{"compound": "rhombohedral Al6BiLiO32V8", "space_group": "R3", "method": "r²SCAN+rVV10", "G [GPa]": 39, "elastic modulus (E) [GPa]": 96}
{"compound": "orthorhombic NiPtW", "space_group": "Ama2", "method": "r2SCAN", "G [GPa]": 102, "elastic modulus (E) [GPa]": 274}
{"compound": "Sc7In2B10Sb", "space_group": "P3m1", "method": "r2SCAN", "G [GPa]": 98, "elastic modulus (E) [GPa]": 235}
{"compound": "hexagonal Pd5Te", "space_group": "P-62m", "method": "r2SCAN", "G [GPa]": 31, "elastic modulus (E) [GPa]": 89}
{"compound": "alpha-copper(II) arsenate", "space_group": "P21/c", "method": "r2SCAN", "G [GPa]": 50, "elastic modulus (E) [GPa]": 129}
{"compound": "orthorhombic Cl4Cs2Mg", "space_group": "Pnma", "method": "r²SCAN+rVV10", "G [GPa]": 7, "elastic modulus (E) [GPa]": 18}
{"compound": "GeSiO4", "space_group": "Cmmm", "method": "r2SCAN", "G [GPa]": 183, "elastic modulus (E) [GPa]": 452}
{"compound": "Ca6Zn2As2Se5", "space_group": "R-3m", "method": "r²SCAN+rVV10", "G [GPa]": 39, "elastic modulus (E) [GPa]": 95}
{"compound": "cubic Ge3Os8Ti5", "space_group": "Pm-3m", "method": "r2SCAN", "G [GPa]": 144, "elastic modulus (E) [GPa]": 367}
{"compound": "trigonal C12F9Hf8Zr8", "space_group": "P-3m1", "method": "r2SCAN", "G [GPa]": 83, "elastic modulus (E) [GPa]": 208}
{"compound": "monoclinic GaTe4Y5", "space_group": "C2/c", "method": "r²SCAN+rVV10", "G [GPa]": 37, "elastic modulus (E) [GPa]": 92}
{"compound": "FrLiAl4Sb2Te4", "space_group": "C2", "method": "r²SCAN+D4", "G [GPa]": 16, "elastic modulus (E) [GPa]": 41}
{"compound": "monoclinic Ag2HfMgO4", "space_group": "C2/c", "method": "r2SCAN", "G [GPa]": 38, "elastic modulus (E) [GPa]": 104}
{"compound": "trigonal yttrium oxytelluride", "space_group": "P-3m1", "method": "r2SCAN", "G [GPa]": 62, "elastic modulus (E) [GPa]": 154}
{"compound": "hexagonal InGaO3", "space_group": "P63/mmc", "method": "PBEsol", "G [GPa]": 76, "elastic modulus (E) [GPa]": 202}
{"compound": "cubic CaPt12Zn3", "space_group": "Im-3m", "method": "r2SCAN", "G [GPa]": 69, "elastic modulus (E) [GPa]": 187}
{"compound": "PNF2", "space_group": "Cmc21", "method": "r²SCAN+rVV10", "G [GPa]": 8, "elastic modulus (E) [GPa]": 21}
{"compound": "Ni3Be2", "space_group": "I4/mmm", "method": "r2SCAN", "G [GPa]": 102, "elastic modulus (E) [GPa]": 263}
{"compound": "monoclinic O5SbU", "space_group": "C2/c", "method": "r²SCAN+U", "G [GPa]": 89, "elastic modulus (E) [GPa]": 230}
{"compound": "monoclinic O12Re2Sc5", "space_group": "C2/m", "method": "r2SCAN", "G [GPa]": 49, "elastic modulus (E) [GPa]": 133}
{"compound": "hexagonal N6TiW3", "space_group": "P63/mcm", "method": "r2SCAN", "G [GPa]": 141, "elastic modulus (E) [GPa]": 353}
{"compound": "LaPd6Sn", "space_group": "P4/mmm", "method": "r2SCAN", "G [GPa]": 46, "elastic modulus (E) [GPa]": 124}
{"compound": "monoclinic B2O5Ti", "space_group": "P21/c", "method": "r2SCAN", "G [GPa]": 127, "elastic modulus (E) [GPa]": 316}
{"compound": "triclinic AcBi12O36Sc11", "space_group": "P1", "method": "r2SCAN", "G [GPa]": 54, "elastic modulus (E) [GPa]": 135}
{"compound": "monoclinic AlN12Ti9", "space_group": "C2/m", "method": "r2SCAN", "G [GPa]": 177, "elastic modulus (E) [GPa]": 428}
{"compound": "trigonal AlClTe3Zr", "space_group": "P-3m1", "method": "r²SCAN+D4", "G [GPa]": 12, "elastic modulus (E) [GPa]": 29}
{"compound": "tetragonal N6RuW5", "space_group": "I4/mmm", "method": "r2SCAN", "G [GPa]": 214, "elastic modulus (E) [GPa]": 536}
{"compound": "tetragonal cupric oxide", "space_group": "P42/m", "method": "r²SCAN+U", "G [GPa]": 45, "elastic modulus (E) [GPa]": 125, "measured": "CuO (C2/c): shear modulus 47 GPa (polycrystal, measured elastic data extrapolated to full density), Young's modulus 125 GPa (polycrystal, measured elastic data extrapolated to full density)"}
{"compound": "tetragonal Au2Co5Ga2", "space_group": "I4/mmm", "method": "r2SCAN", "G [GPa]": 54, "elastic modulus (E) [GPa]": 146}
{"compound": "tetragonal CsO2Sc", "space_group": "P4/nmm", "method": "r2SCAN", "G [GPa]": 25, "elastic modulus (E) [GPa]": 64}
{"compound": "Ba10La2Cu3O6N6", "space_group": "C2/m", "method": "r2SCAN", "G [GPa]": 32, "elastic modulus (E) [GPa]": 83}
{"compound": "orthorhombic Cu4Pd10Ta", "space_group": "Immm", "method": "r2SCAN", "G [GPa]": 61, "elastic modulus (E) [GPa]": 164}